First-principles data

Task: estimate the WC result for the (110) CuPt$_{3}$ surface in Pmmm (9.0 Å thick).
Answer: vacuum work function 5.70 eV

Task: estimate the DFT (PBE) result for the (100) surface of Si2CGe in P-4m2 (15.6 Å film).
Answer: vacuum work function 4.30 eV

Task: estimate the DFT (PBE) result for a thin film exposing the (10$\bar{1}$0) face of MoTiN$_{2}$ (around 7 angstroms thick, outermost nitrogen swapped out for carbon).
Answer: vacuum work function 4.42 eV

Task: estimate the DFT (PBE) result for a (110) film of MoCoSi (about 8 Å thick (on the ordered crystal's own axes), with Ti for the outermost Co).
Answer: vacuum work function 3.83 eV

Q: What does DFT (PBEsol) give for the (001) alpha-WSi$_{2}$ surface (15.6 Å thick)?
A: The vacuum work function is 4.55 eV.
Experiment gives WSi2 (I4/mmm) a work function of 4.62 eV.

Task: estimate the DFT-LDA result for the (001) cubic ScN surface (11.2 Å thick).
Answer: vacuum work function 3.88 eV

Task: estimate the r²SCAN+rVV10+SOC result for the (100) Al$_{2}$GaRu$_{2}$Pt surface in Cmmm (10.6 Å thick).
Answer: vacuum work function 4.93 eV

Q: What does HSE06 hybrid DFT give for a sheet of C in R-3m (3 layers) (remark: doubtful)?
A: The vacuum work function is 4.34 eV.
Measurements on C (graphene, P63/mmc) find a work function of 4.39 eV (monolayer, threshold X-PEEM).

Task: estimate the DFT (PBE) result for the (100) surface of W2Mo in C2/m (19.1 Å film).
Answer: vacuum work function 4.02 eV

Q: What does DFT (PBEsol) give for a thin film exposing the (001) face of NiSi (≈8-Å-thick layer)?
A: The vacuum work function is 4.47 eV.

Q: What does PBE+D3 give for the (11-20) surface of ZnSnN2 in P-6m2 (3.6 Å film)?
A: The vacuum work function is 4.43 eV.
As measured, ZnSnN2 (Pna21) has a work function of 4.04 eV (film, (001) face, UPS).

Task: estimate the DFT-LDA result for the (110) CoPtGeSi surface in P4mm (7.0 Å thick).
Answer: vacuum work function 5.16 eV

Q: What does DFT (PBE) give for the (11$\bar{2}$0) CuCo surface in R$\bar{3}$m (6.2 Å thick)?
A: The vacuum work function is 4.48 eV.

Q: What does r2SCAN meta-GGA give for the (10$\bar{1}$1) Al surface in R$\bar{3}$m (17.5 Å thick)?
A: The vacuum work function is 4.25 eV.
When Al (Fm-3m) is measured, the work function is 4.08 eV (approximate, electrode metal).

Q: What does vdW-DF-cx give for the (100) surface of Ag2Cd in Immm (9.1 Å film)?
A: The vacuum work function is 4.22 eV.

Task: estimate the DFT (PBE) result for the (11$\bar{2}$0) NbZrSi$_{2}$ surface in R$\bar{3}$m (7.4 Å thick).
Answer: vacuum work function 4.30 eV

Q: What does optB88-vdW give for the (110) TiTa$_{3}$ surface in Fm$\bar{3}$m (7.0 Å thick)?
A: The vacuum work function is 4.41 eV.

Q: What does r2SCAN meta-GGA give for the (110) surface of TiNbGa2 in Pmmm (11.4 Å film)?
A: The vacuum work function is 4.60 eV.

Q: What does DFT (PBEsol) give for the (001) C49 ZrSi$_{2}$ surface (9.1 Å thick)?
A: The vacuum work function is 4.35 eV.
Experimentally, ZrSi2 (Cmcm) has a work function of 3.8 eV (298 K).

Q: What does r2SCAN meta-GGA give for the (110) VTiC$_{2}$ surface in P4/mmm (12.6 Å thick)?
A: The vacuum work function is 4.11 eV.

Task: estimate the DFT (PBE) result for a (110) slab of tetrataenite (FeNi) (7.1 Å thick).
Answer: vacuum work function 4.57 eV

Task: estimate the DFT (PBEsol) result for the (11-20) surface of FeNiTe2 in P-3m1 (3.9 Å film) (remark: doubtful).
Answer: vacuum work function 4.30 eV

Task: estimate the r2SCAN meta-GGA result for the (110) WVGe$_{2}$Si$_{2}$ surface in P4/mmm (4.6 Å thick).
Answer: vacuum work function 4.52 eV

Task: estimate the DFT (PBE) result for the (001) beta-Ag$_{2}$Te surface in P2$_{1}$/c (11.6 Å thick).
Answer: vacuum work function 4.19 eV